When SrLaCo2N2 (space group P-4m2) is calculated with r2SCAN (remark: doubtful: a missing or small moment may come from starting with too little spin, or none), the volume is 16.3 Å³ per atom.
We ran PET-OMat-S (machine-learned potential) on AuSnBi (space group F-43m, No. 216) and found that its bulk modulus is 70 GPa.
We ran SCAN+rVV10 on Mg$_3$CuAl$_3$Ge$_2$ (space group P-62m, No. 189) (remark: doubtful: it includes the strain energy of another functional's geometry) and found that its energy of formation is -0.22 eV per atom.
We ran r2SCAN on Rb$_2$Ag$_2$SeTe (space group P-6m2, No. 187) and found that its lowest optical phonon at the zone centre (negative if imaginary) is 39.42 cm⁻¹.
When BeZn4S4Te (space group R3m) (-2.4% uniaxial strain along [11-20]) is calculated with PET-MAD-S 1.6 (machine-learned potential) (remark: without LO-TO splitting), the top optical phonon is 614 cm⁻¹.
When ScGaAlN$_3$ (space group P3m1, No. 156) (uniaxially strained by -0.5% along [1-100]) is calculated with M06-SX, the calculated smallest direct gap is 3.611 eV.
We ran r2SCAN on Cd$_3$ZnTe$_4$ (space group R3m, No. 160) and found that its lowest optical phonon at the zone centre (negative if imaginary) is 24.75 cm⁻¹.
We ran PBEsol on TiNb$_3$CN$_3$ (space group Pm-3m, No. 221) and found that its energy of formation is -1.22 eV per atom.
When Pb$_4$Se$_2$STe (space group Cm, No. 8) (uniaxially strained by +1% along [001]) is calculated with r2SCAN (remark: without LO-TO splitting), the top optical phonon is 170 cm⁻¹.
When yttrium platinum antimonide (space group F-43m, No. 216) (uniaxially strained by -0.75% along [111]) is calculated with HSE06, the calculated smallest direct gap is 0.776 eV. As measured, unstrained YPtSb (F-43m) has a band gap of 0.16 eV (high-temperature resistivity).
We ran r²SCAN+D3(BJ) on AuPS$_2$ (space group Pm, No. 6) and found that its volume is 21.9 Å³ per atom.
We ran PBEsol on CaBi$_2$HfO$_6$ (space group R3, No. 146) (at a pressure of 6 GPa) and found that its volume is 13.9 Å³ per atom.